First-principles data

We ran HSE06 hybrid DFT on a nanosheet of LiBiBr₄ (+1% in-plane biaxial strain) and found that its calculated Eg (direct) is 3.522 eV.
We ran DFT (PBE) on HfMn6Sn6 (P6/mmm) (+1.5% biaxial strain in the (0001) plane) and found that its lattice parameter a is 5.475 Å, its c-axis length is 8.908 Å, its density is 8.764 g/cm³, its mean NN distance is 2.752 Å, its distance from manganese to the closest atom in its first coordination shell is 2.712 Å and its longest Mn bond length in the first coordination shell is 2.830 Å. Measurements on unstrained HfMn6Sn6 (P6/mmm) find a = 5.449, c = 8.977 Å (300 K, neutron powder diffraction).
When CuYS₂ (#62) is calculated with HSE06 hybrid DFT, the calculated bandgap is 2.0 eV.
When TiSi₂C₃ (#119) (-1% isotropic strain within the (001) plane) is calculated with DFT (PBE), the lattice parameter a is 3.133 Å, the c-axis length is 13.78 Å, the density is 3.439 g/cm³, the mean NN distance is 1.919 Å, the distance from titanium to the closest atom in its first coordination shell is 2.023 Å and the longest Ti bond length in the first coordination shell is 2.023 Å.